Computed values

## InSBr in C2/m
r²SCAN+D3(BJ) results
volume per atom: 29 Å³ per atom

## beta-Al2TiO5 in Cmcm, -1% uniaxial strain along [001]
r2SCAN results
computed smallest direct gap: 3.688 eV

## Cd2SSe in R3m, -1.5% biaxial strain in the (0001) plane
HSEsol results
computed smallest direct gap: 1.456 eV

## Be2CdHgSe4 in I-4
r2SCAN results
total (electronic + ionic) dielectric constant: 12

## Sn2HfO4 in P42/mbc
CHGNet 0.3.0 (machine-learned potential) results
lowest zone-center optical phonon frequency (negative if imaginary): 43.11 cm⁻¹

## YRhTe in F-43m, on the lattice of ScRhTe
HSE06 results
computed smallest direct gap: 1.523 eV

## ReAlPb in I4mm
SOGGA results
volume per atom: 17 Å³ per atom

## W2Pt in I4/mcm
PBEsol results
lowest zone-center optical phonon frequency (negative if imaginary): 70.81 cm⁻¹

## In2AlNSb2 in P3m1
PET-OMat-S (machine-learned potential) results
remark: without LO-TO splitting
highest optical phonon frequency at Γ: 655 cm⁻¹

## ZrTi2CuO in I4/mcm, on the lattice of ZrTi2PdO
LDA results
N(E) within ~0.2 eV of EF: 0.928 states/eV per atom

## In3Al2Sb5 in I-4m2
r2SCAN results
E_form: -0.2 eV per atom

## GaSiCN in P3m1
PBEsol results
computed smallest direct gap: 2.852 eV

## Pd5Cd in P4/mmm
r2SCAN results
volume per atom: 16 Å³ per atom

## CaPd2Sb in R-3m
PBEsol results
B0: 58 GPa

## Pb2HfZrO6 in P1, at 3 GPa
PET-OMat-S (machine-learned potential) results
volume per atom: 14 Å³ per atom

## Cd3HgSe4 in P-43m
PET-MAD-S 1.6 (machine-learned potential) results
average lattice thermal conductivity at 300 K: 1.198 W/(m·K)
isotropic average of the lattice thermal conductivity tensor at 300 K in the absence of isotopic disorder: 1.208 W/(m·K)

## β-WB in Cmcm, +0.5% uniaxial strain along [001]
PBEsol results
volume per atom: 10 Å³ per atom
experiment: unstrained WB (I41/amd): volume = 10.27 Å³/atom (diffraction)

## In2AsP in Cm
HSE06 results
E_form: -0.3 eV per atom

## ZrTi2B2 in I4/mmm
TM results
E_form: -0.5 eV per atom

## CaAuCuGe2 in I-4m2
PET-OMat-S (machine-learned potential) results
volume per atom: 19 Å³ per atom

## YAuCuSi2 in I-4m2
r²SCAN-L results
N(E) within ~0.2 eV of EF: 0.208 states/eV per atom

## TiNb3C4 in Pm-3m
r2SCAN results
remark: without LO-TO splitting
highest optical phonon frequency at Γ: 604 cm⁻¹

## Ta4Rh3Au in I4/mmm
PET-OMat-S (machine-learned potential) results
transverse wave speed cT in a polycrystalline solid: 2.272 km/s
elastic Debye temperature θD: 299.7 K

## AlGeO3 in P-31m, at 2.5 GPa
DD-r²SCANH results
computed band gap: 6.7 eV